Simulation summary

1. cubic TiCu2Al (space group Fm-3m, #225), ε_biax = -1% in the (110) plane: r2SCAN-L volume 13.3 Å³ per atom; vs lab value: unstrained TiCu2Al (Fm-3m): volume = 13.66 Å³/atom (diffraction)